Simulation summary

MACE-MPA-0 (machine-learned potential) gives AlSc4Zr (space group P4/mmm) an elastic constant C44 of 51.96 GPa, a VRH Poisson's ratio of 0.250, an isotropic aggregate VP of 5.388 km/s, an isotropic aggregate VS of 3.112 km/s and a θD^el of 363.0 K.
PET-OMAD-S (machine-learned potential) gives W3TiV2C6 (space group P3m1) an elastic constant C44 of 183.4 GPa, a VRH Poisson's ratio of 0.297, an isotropic aggregate VP of 6.783 km/s, an isotropic aggregate VS of 3.647 km/s and a θD^el of 568.4 K.
PBEsol gives Sr3Fe2O5 (space group Immm) (remark: doubtful) a modulus of rigidity (Hill average) of 68.23 GPa, an aggregate Young's modulus Y (VRH) of 169.2 GPa, a VRH Poisson's ratio of 0.240, an isotropic aggregate VP of 5.955 km/s, an isotropic aggregate VS of 3.483 km/s and a θD^el of 483.9 K.
MACE-MPA-0 (machine-learned potential) predicts that Ba2MgIn3 (space group Cm) (at 1.5 GPa) (remark: without LO-TO splitting) has a top zone-centre optical mode of 210 cm^-1.
r²SCAN predicts that TiPt3 (space group I4/mmm) has an atomic volume of 15.1 A^3/atom. As measured, TiPt3 (P-3m1) has a volume of 14.61 Å³/atom (diffraction).
r²SCAN predicts that YInSe3 (space group Pnma) has an enthalpy of formation of -1.37 eV atom⁻¹.
PBEsol predicts that GaAl3PSb3 (space group R3m) has an enthalpy of formation of -0.14 eV atom⁻¹.
optB86b-vdW gives LaAuSe2 (space group C2/m) (-3% biaxial strain in the (001) plane) an elastic strain energy of 8.725 meV atom⁻¹ and a mean in-plane stress σ∥ (positive = tensile) of -1.574 GPa.
HSE06 predicts that RbKO (space group R-3m) has a theoretical direct band gap of 3.086 eV.
PBEsol predicts that LuSbS4 (space group C2/c) (remark: doubtful: it relaxed to a cell whose proportions differ from the given one's by over 8%) has an atomic volume of 21.6 A^3/atom.
r²SCAN predicts that Sc2SiSe (space group R-3m) has an atomic volume of 20.6 A^3/atom.
r²SCAN predicts that Pd2Ni3Sn2 (space group R-3m) has a N(E) within ~0.2 eV of EF of 0.576 states/eV per atom.
PBEsol gives BaSrAl4S4Se4 (space group C222) a theoretical direct band gap of 3.334 eV.
vdW-DF-C09 gives L12 Pt3Ni (+6.75% shear strain between [110] and [001]) a magnetization M of 0.29 μ_B/atom.
AM05 predicts that HfTaNi6 (space group P-6m2) has a N(E) within ~0.2 eV of EF of 0.459 states/eV per atom.
HSE03 predicts that SrMoF6 (space group C2/m) (+1.5% biaxial strain in the (100) plane, other dimensions held) has a magnetization M of 0.25 μ_B/atom.
HSE06 predicts that TaZrCN (space group Pmm2) has an atomic volume of 11.4 A^3/atom.
MACE-MPA-0 (machine-learned potential) gives Ba2SrInO (space group P4/mmm) an enthalpy of formation of -1.28 eV atom⁻¹.
vdW-DF3-opt2 predicts that Ti3S2Te4 (space group P3m1) has an enthalpy of formation of -0.99 eV atom⁻¹.
r2SCAN+rVV10 predicts that NiAl2 (space group Immm) has a theoretical bandgap of 0.00 eV.
LDA gives rhombohedral potassium metaniobate (-2% biaxial strain in the (0001) plane) an average ε∞ of 5.500, a n∞ (orientational average) of 2.345 and a birefringence (ne − no) of -0.063. When unstrained KNbO3 (Amm2) is measured, the electronic permittivity is 4.5 (single crystal, at 1060 nm, square of refractive index at 1.06 um) and the refractive index is 2.3. When unstrained KNbO3 (orthorhombic, Amm2) is measured, the size of the birefringence is 0.1323 (single crystal, at 1064 nm).
LDA gives ZrIr2Ga (space group I4/mmm) a N(E) within ~0.4 eV of EF of 0.266 states/eV per atom.
r²SCAN predicts that Ta2RuNiSn2 (space group I-42d) has a theoretical bandgap of 0.43 eV.
PET-MAD-S 1.6+D3(BJ) (machine-learned potential) gives Cs2BaH4 (space group I4/mmm) (remark: without LO-TO splitting) a top zone-centre optical mode of 1045 cm^-1.
r²SCAN gives BaGa2Se2Te2 (space group Cccm) a lowest Γ-point phonon frequency excluding acoustic modes (imaginary reported as negative) of 29.29 cm^-1, an average ε∞ of 6.269 and a n∞ (orientational average) of 2.504.
PBEsol gives ScAl2N3 (space group Imm2) a hole conductivity effective mass (directional harmonic mean) of 2.183 mₑ, a modulus of rigidity (Hill average) of 72.81 GPa, an aggregate Young's modulus Y (VRH) of 192.4 GPa, a VRH Poisson's ratio of 0.321 and an isotropic aggregate VP of 9.090 km/s.
HSE06+BSE predicts that MgTe (space group R3m) has a n_BSE(589 nm) of 2.733.
rVV10 gives Zr2PbGeS6Se2 (space group Cm) (+0.5% biaxial strain in the (100) plane) an elastic strain energy of 0.265 meV atom⁻¹ and a mean in-plane stress σ∥ (positive = tensile) of 0.344 GPa.
HSE06 gives In4N3P (space group P3m1) a theoretical bandgap of 0.00 eV.
r2SCAN+D3(BJ) gives AlSiS (space group R-3m) (+1.5% biaxial strain in the (0001) plane) an atomic volume of 21.7 A^3/atom.
LDA gives Sr3Bi2Se6 (space group R-3m) (remark: doubtful: it includes the strain energy of another functional's geometry) an enthalpy of formation of -1.37 eV atom⁻¹.
PBEsol gives HfCu3S4 (space group I-42m) (on the lattice of TiCu3S4) a N(E) within ~0.2 eV of EF of 1.007 states/eV per atom.